First-principles data

Compound & Space group & Case & experiment & Method & Average volume per atom [A^3/atom] \\
\hline
TlAlSSe & R3m & - & - & PET-OMat-S (machine-learned potential) & 22.8 \\
CsGeI3 (cesium triiodogermanate) & R3m & under biaxial strain of -0.5% in the (11-20) plane & unstrained CsGeI3 (R3m): volume 42.79 Å³/atom (293 K, diffraction) & PBEsol & 41.2 \\
CuO & P42/mmc & +3% biaxial strain in the (001) plane & unstrained CuO (C2/c): volume 10.13 Å³/atom (diffraction) & vdW-DF-cx & 11.3 \\
NaCl-type silver monoiodide & - & - & AgI (P6mm): volume 34.45 Å³/atom (diffraction) & r2SCAN+D4 & 28.1 \\
NiAl (nickel monoaluminide) & P2_13 & - & NiAl (Pm-3m): volume 11.96 Å³/atom (diffraction) & PET-OMat-S (machine-learned potential) & 12.3 \\
WMoS4 & P-6m2 & - & - & optB88-vdW & 18.4 \\
zinc-blende cadmium(II) telluride & F-43m & ε_[110] = -1.2%, uniaxial & unstrained CdTe (F-43m): volume 34.01 Å³/atom (diffraction) & r2SCAN & 35.1 \\
Ho2TbCo9Sn6 & P-62m & - & - & PBE & 17.2 \\
ScPb2SbS6 & Fm-3m & - & - & PBEsol & 23.3 \\
FeB-type titanium monosilicide & Pnma & ε_[100] = -1%, uniaxial & - & PBE & 14.8 \\
Li2TaNbO6 & R-3 & under biaxial strain of +4.5% in the (0001) plane & - & SevenNet-l3i5 (machine-learned potential) & 11.7 \\
ZnHgSSe & R3m & ε_[11-20] = +2%, uniaxial & - & Stillinger-Weber (force field) & 24.2 \\